DFT results

formula & space group & system & expt. & method & remark & result \\
\hline
ScBN2 & R3m, rhombohedral & at the lattice parameters of GaBN2 & - & PBEsol & without LO-TO splitting & top zone-centre optical mode 1173 1/cm \\
rutile vanadium dioxide & - & - & VO2 (monoclinic M1, P21/c): optical gap = 0.6 eV & HSE03 & - & theoretical electronic band gap 0.00 eV \\
InGaB2N4 & P3m1 & - & - & HSE06@PBE & - & theoretical lowest direct bandgap 1.731 eV \\
TiAgAl2 & Fm-3m, cubic & - & - & EAM (force field) & - & cell volume per atom 18.1 Å3/atom \\
Ni3Fe & Fm-3m, cubic & - & Ni3Fe (Pm-3m): volume = 11.14 Å³/atom (diffraction) & PET-OMat-S (machine-learned potential) & - & cell volume per atom 11.1 Å3/atom \\
PbSnS2 & R-3m, rhombohedral & at the lattice parameters of PbSnSe2 & - & r2SCAN & - & lowest zone-centre optic mode frequency (negative when imaginary) -106.4 1/cm \\
Ag6SnGe & Pmm2, orthorhombic & - & - & PET-OMAD-S (machine-learned potential) & - & cell volume per atom 17.4 Å3/atom \\
Nb2CN & P3m1 & +3% biaxial strain in the (0001) plane & - & PBE & - & N(E) within ~0.2 eV of EF 0.583 states/eV per atom; mean Fermi speed 4.444 10⁵ m/s \\
2H-WSSe & P63mc & - & - & PBE+D3(BJ) & - & static k value 12.6 \\
InGa5N6 & Cm & - & - & GFN1-xTB (tight binding) & - & cell volume per atom 13.6 Å3/atom \\
K2NaCl3 & I4/mmm & -1% biaxial strain in the (001) plane & - & PBE & - & cell volume per atom 28.8 Å3/atom \\
In2GeSiO7 & Cm, monoclinic & - & - & r2SCAN & doubtful: it includes the strain energy of another functional's geometry & E_f -2.17 eV per atom \\
GaY5N6 & Cm, monoclinic & - & - & PBE0@PBE & - & theoretical lowest direct bandgap 2.621 eV \\
Ge3Si3N8 & R3 & +1.5% biaxial strain in the (0001) plane & - & PBE0@PBE & - & theoretical lowest direct bandgap 4.732 eV \\
WSeTe & - & sheet & - & PBE & doubtful & VBM depth below vacuum 5.27 eV \\
K2AuBiI6 & Fm-3m, cubic & - & - & revPBE & doubtful: it includes the strain energy of another functional's geometry & E_f -0.83 eV per atom \\
sodium phosphide & Fm-3m, cubic & at the lattice parameters of Na3As & - & PW91 & - & lowest zone-centre optic mode frequency (negative when imaginary) 57.50 1/cm \\
tetragonal WSi2 & I4/mmm & +1.2% uniaxial strain along [110] & unstrained WSi2 (I4/mmm): density = 9.8 g/cm³; unstrained WSi2 (tetragonal, I4/mmm): a = 3.212, c = 7.88 Å & PBEsol & - & unit cell dimension a 3.221 angstrom; unit-cell edge length c 7.806 angstrom; density ρ 9.843 g cm⁻³; average nearest-neighbor distance 2.591 angstrom; minimum distance from Si to its nearest neighbors 2.583 angstrom; longest Si–neighbour distance in the first coordination sphere 2.645 angstrom \\
In5ScN6 & Cm & - & - & rev-vdW-DF2 & - & electron effective mass 0.09 m0 \\
Sc2CoRuO6 & C2/m, monoclinic & - & - & PBE & - & density ρ 5.201 g cm⁻³; average nearest-neighbor distance 1.940 angstrom; unit cell dimension a 9.606 angstrom; b-axis lattice constant 5.385 angstrom; unit-cell edge length c 4.913 angstrom; lattice parameter β (conventional cell) 119.6 deg \\
hafnium oxide & Pca2_1, orthorhombic & under biaxial strain of -3.6% in the (001) plane, other dimensions fixed & unstrained HfO2 (phase not stated): band gap = 5.65 eV (300 K) & PBEsol & - & theoretical electronic band gap 4.53 eV \\
4H-carbon & - & - & C (Fd-3m): volume = 5.67 Å³/atom (313 K, diffraction) & TPSS & - & cell volume per atom 5.7 Å3/atom \\
GaAl4Sb5 & Imm2, orthorhombic & - & Al0.8Ga0.2Sb (alloy, F-43m): band gap = 1.49 eV (300 K, cast ingot, p-type 8.6e17 to 2.8e18 cm-3, optical) & PBEsol & - & theoretical lowest direct bandgap 1.048 eV \\
Zr2CN & R-3m & -1.5% biaxial strain in the (0001) plane & - & PBEsol & - & theoretical electronic band gap 0.00 eV \\